DFT results

| formula | symmetry | system | lab value | functional | remark | result |
|---|---|---|---|---|---|---|
| Sn7WO16 | Immm | (011) surface | - | GGA-PBEsol | - | specific surface energy 0.9 J/m^2 |
| Zn16Be16Te31S | Imm2 | (010) surface | - | r²SCAN | - | specific surface energy 0.4 J/m^2 |
| CdSb4Se7 | C2/m | - | - | HSE | - | calculated band gap E_g 0.7 eV |
| Fe3CoB4 | Amm2 | - | - | r²SCAN | - | heat of formation -0.2 eV/atom |
| Ag2CdSiS4 | Pmn21 | - | - | r²SCANh | - | magnetization M 0.0 μB/atom |
| scheelite-type lanthanum arsenate | - | - | - | HSE | - | calculated band gap E_g 6.3 eV |
| monoclinic iridium sulfide IrS4 | P21/m | - | - | r²SCAN+rVV10 | - | shear modulus 23 GPa; E-modulus 59 GPa |
| Cu2HgSiSe3S | Cm | - | - | r²SCAN | - | clamped-ion permittivity ε_∞ computed with the r2SCAN functional 10.46 |
| orthorhombic HfGeTe4 | Cmc21 | - | volume = 29.03 Å³/atom (290 K, diffraction) | vdW-DF-cx | - | volume per atom 28 Å³ per atom |
| monoclinic GeV3O9 | Cc | (010) surface plane | - | r²SCAN+U | - | E_ads (NH3, metal/metalloid ion site) -2.17 eV |
| monoclinic cobalt monogermanide | - | Ne(i) center | - | r²SCAN | with one Co atom pushed out of its site | change in cell volume induced by one extra neon atom 17.3 Å³ |
| dolomite-type CaSn(BO3)2 | - | Mn(Ca) center | - | r²SCAN, against HSE06's band edges | - | donor transition level below the conduction band minimum 4.24 eV; E_A − E_V 5.35 eV; min(E_T − E_V, E_C − E_T) for the deepest defect level 1.65 eV |
| trigonal Fe-Co-Ga compound FeCo4Ga | P3m1 | - | - | r²SCAN | - | volume per atom 11 Å³ per atom |
| monoclinic copper tantalum oxide CuTaO3 | C2/m | (110) surface plane | - | r²SCAN | - | specific surface energy 0.8 J/m^2 |
| double perovskite LiLa2RuO6 | - | - | - | r²SCAN | - | incompressibility 105 GPa |
| rhombohedral Er2GeS | R-3m | - | - | r²SCAN | 4f moments left out | magnetization M 0.0 μB/atom |